DFT results

We ran GGA-PBEsol on Mo2WN6 (C222) and found that its average electron effective mass is 0.21 m₀. When BaCuAgO2 (C2/c) is calculated with HSE06 hybrid DFT, the mean atomic volume is 17.7 A^3/atom. Measurements on unstrained MgGeO3 (ilmenite, R-3) find a = 4.932, c = 13.723 Å (40 K, X-ray powder diffraction) and a density of 4.97 g/cm³. We ran HSE06 hybrid DFT on ilmenite-type MgGeO3 (R-3) (+3% biaxial strain in the (10-10) plane) and found that its c-axis lattice parameter is 14.16 Å, its mass density is 4.772 g/cm3, its average nearest-neighbor distance is 1.906 Å, its minimum distance from Mg to its nearest neighbors is 2.029 Å, its longest Mg–neighbour distance in the first coordination sphere is 2.288 Å and its out-of-plane strain ε_⊥ for the (10-10) orientation is -1.683 %. We ran PET-MAD-S 1.6 (machine-learned potential) on BaSrTe2 (R3m) and found that its single-crystal elastic constant C44 is 20.44 GPa, its polycrystalline Poisson's ratio ν (Hill average) is 0.273, its longitudinal wave velocity of the polycrystalline aggregate is 3.364 km s⁻¹, its aggregate shear-wave velocity V_S is 1.881 km s⁻¹ and its elastic-constant Debye temperature T_D is 181.3 K. In experiments on unstrained LaCuOTe (P4/nmm), the band gap is 2.31 eV (293 K, optical absorption edge). When LaCuOTe (P4/nmm) (using the AcCuOTe cell parameters) is calculated with HSE06 hybrid DFT, the calculated VBM–CBM gap is 2.32 eV. We ran AM05 on ordered Cd0.25Zn0.75S0.75Se0.25 (R3m) and found that its average electron effective mass is 0.14 m₀. We ran PET-OMat-S (machine-learned potential) on ordered Ga0.5Al0.5BN2 (Amm2) ((001) in-plane biaxial strain of -0.75%) and found that its total energy per atom referenced to zero strain is 1.362 meV per atom and its ⟨σ_∥⟩ (tension positive) is -3.502 GPa. When ordered MgS0.6Se0.2Te0.2 (R3m) is calculated with r²SCAN+D3(BJ)-ATM, the average electron effective mass is 0.26 m₀. We ran WC on HfV2Ga4 (I4/mmm) and found that its density of states within about 0.2 eV of the Fermi energy is 0.372 states/eV per atom. We ran PET-OMAD-S (machine-learned potential) on LuAg2 (I4/mmm) (remark: without LO-TO splitting) and found that its top zone-centre optical mode is 137 cm^-1. We ran LAK on Hf2Ru3Sn (P-3m1) (remark: doubtful: it includes the strain energy of another functional's geometry) and found that its formation energy per atom is -0.79 eV/atom. When Sn4Ge2SeTe5 (P3m1) is calculated with GGA-PBEsol, the single-crystal elastic constant C33 is 55.59 GPa, the single-crystal elastic constant C44 is 36.71 GPa, the polycrystalline Poisson's ratio ν (Hill average) is 0.236, the longitudinal wave velocity of the polycrystalline aggregate is 3.507 km s⁻¹, the aggregate shear-wave velocity V_S is 2.063 km s⁻¹ and the elastic-constant Debye temperature T_D is 222.6 K.